Simulation summary

rev-vdW-DF2 run on Al3As8B5 (#6) finished: cell volume per atom = 17 A^3/atom
PBEsol run on cubic cesium lead bromide (#221) finished: formation energy = -1.4 eV/atom
SevenNet-0 (machine-learned potential) run on AsGa2P2SbSc2 (#25) (remark: doubtful: it relaxed to a cell whose proportions differ from the given one's by over 8%) finished: cell volume per atom = 26 A^3/atom
PBEsol run on Cu3Te2Se (P-6m2) finished: cell volume per atom = 23 A^3/atom
rigid-ion Morse (force field) run on rutile-type zirconia, -0.5% biaxial strain in the (001) plane finished: strain energy = 0.896 meV/atom, mean biaxial stress (tension positive) = -2.255 GPa
r²SCAN run on spinel manganese ferrite (#227) finished: cell volume per atom = 11 A^3/atom [experimental value: volume = 10.96 Å³/atom (diffraction)]
PBE run on TaNb7N8 (P2/m) (remark: doubtful: it includes the strain energy of another functional's geometry) finished: formation energy = -1.0 eV/atom
WC run on AlGaP2Pt10 (#47) (remark: doubtful: it includes the strain energy of another functional's geometry) finished: formation energy = -0.5 eV/atom
PBE run on HfPb3S9Sn2 (#65) (remark: doubtful) finished: DOS near E_F (about ±0.4 eV) = 0.279 states/eV per atom
r²SCAN run on C3NbTa2 (#164) finished: DOS near E_F (about ±0.4 eV) = 0.317 states/eV per atom
r²SCAN run on O6Si2Sn (#15) finished: cell volume per atom = 12 A^3/atom
PBEsol run on Co2Mo (#227) finished: cell volume per atom = 12 A^3/atom
PBE run on AlAsGaSb (#156) (remark: without LO-TO splitting) finished: highest phonon wavenumber at q = 0 (without LO–TO splitting) = 343 1/cm
PBE run on Zn3S2Se (C222) finished: longest S bond length in the first coordination shell = 2.414 Å
r²SCAN+rVV10 run on CdIn2HfO6 (P-6m2) finished: cell volume per atom = 14 A^3/atom
PW91 run on ordered PbS0.5Se0.5 (#166) finished: cell volume per atom = 28 A^3/atom
r²SCAN run on fcc aluminum, at 8 GPa finished: DOS near E_F (about ±0.2 eV) = 0.326 states/eV per atom, ⟨v_F⟩ = 15.50 10⁵ m/s, T_m = 1570 K [experimental value: Al (A1, Fm-3m) at ambient pressure: melting point = 660 °C, or 933 K (approximate)]
SCAN run on bcc indium finished: cell volume per atom = 27 A^3/atom [experimental value: In (I4/mmm): volume = 25.49 Å³/atom (diffraction)]
revPBE run on hexagonal molybdenum phosphide finished: DOS near E_F (about ±0.2 eV) = 0.410 states/eV per atom, ⟨v_F⟩ = 5.971 10⁵ m/s
rVV10 run on Ge2InS5Sb (#156) finished: K_0 = 42 GPa
PBEsol run on AlInMgO4 (#160), +1% uniaxial strain along [0001] finished: cell volume per atom = 11 A^3/atom
r²SCAN run on Au3S2TaTe2 (#35), -2.4% biaxial strain in the (010) plane finished: lattice parameter a = 8.181 Å, b-axis length = 9.058 Å, unit-cell parameter c = 5.928 Å, mass density = 8.249 g cm⁻³, mean nearest-neighbour distance = 2.480 Å, shortest Te–neighbor distance in the first coordination shell = 2.664 Å
PET-OMat-S (machine-learned potential) run on BiO6Pb2Ta (#38), +1.5% biaxial strain in the (100) plane finished: strain energy = 1.367 meV/atom, mean biaxial stress (tension positive) = 0.792 GPa
r²SCAN run on Co4Fe2InPb (#166) (remark: doubtful) finished: DOS near E_F (about ±0.2 eV) = 0.368 states/eV per atom, spin polarization ratio near the Fermi energy = -9.98 %